Simulation summary

[DSH] CsRb3Br8 (space group Cm): computed band gap = 3.56 eV
[r2SCAN+D3(BJ)] NbS₂ (niobium disulphide) (space group R3m), constrained to the NbSe₂ lattice (remark: without LO-TO splitting): highest optical phonon frequency at Γ = 375 cm⁻¹ [experimental value: unstrained NbS2 (3-layer polytype, R3m): highest zone-centre phonon 450 cm⁻¹ (Raman spectroscopy)]
[PET-OMat-S (machine-learned potential)] Ru₂YLaSi₂ (space group P4mm): mean atomic volume = 20.6 Å³ per atom
[rev-vdW-DF2] Lu₃S₂ (space group R3̄m): mean atomic volume = 21.7 Å³ per atom
[MACE-MPA-0 (machine-learned potential)] ordered ZrCuAgIn₀.₅Al₀.₅ (space group P4̄m2): mean atomic volume = 17.5 Å³ per atom
[LDA] MgCaSrAsP (space group Cmc2₁): minimum optical phonon frequency ω_min at the Γ point (imaginary modes negative) = 81.20 cm⁻¹
[LDA] TiYP₂ (space group R3̄m): near-Fermi-level density of states (DOS, window half-width ≈ 0.2 eV) = 0.513 states/eV per atom, Fermi velocity averaged over the Fermi surface = 4.360 10⁵ m/s
[MACE-MPA-0 (machine-learned potential)] ordered Mg₀.₅Zn₀.₅Sr (space group P4/mmm): formation energy = -0.12 eV per atom
[HSE06] ScCsO₂ (space group P4/nmm), constrained to the RbScO₂ lattice: computed minimum vertical band gap = 5.004 eV
[HSE06] Cs₂PdCl₄ (cesium tetrachloropalladate(II)) (space group P4/mmm): computed minimum vertical band gap = 3.423 eV
[PBEsol] Li3VSe2Te2 (space group Cmm2): computed band gap = 0.97 eV
[MACE-MPA-0 (machine-learned potential)] Hf₂SbS (space group R3m): c44 = 79.47 GPa, ν (Hill average) = 0.313, vL (polycrystal) = 4.088 km/s, polycrystalline shear wave velocity = 2.134 km/s, Debye temperature ΘD from the average sound velocity = 260.9 K
[rev-vdW-DF2] NbMoSi4 (space group C2/m): near-Fermi-level density of states (DOS, window half-width ≈ 0.2 eV) = 0.285 states/eV per atom
[r2SCAN] ordered Ba₀.₅Ca₀.₅O₂ (space group Cmmm): a-axis lattice constant = 5.103 angstrom, lattice parameter b = 6.727 angstrom, unit-cell parameter c = 5.099 angstrom, ρ = 4.580 g/cm³, avg. NN distance rNN = 1.865 angstrom, mean interatomic distance between calcium and its 10 nearest neighbouring atoms = 2.648 angstrom
[PBEsol] RhYTe (space group F4̄3m): formation energy = -1.12 eV per atom
[Stillinger-Weber (force field)] CdHg3STe3 (space group Amm2), -0.8% biaxial strain in the (001) plane: minimum optical phonon frequency ω_min at the Γ point (imaginary modes negative) = 41.84 cm⁻¹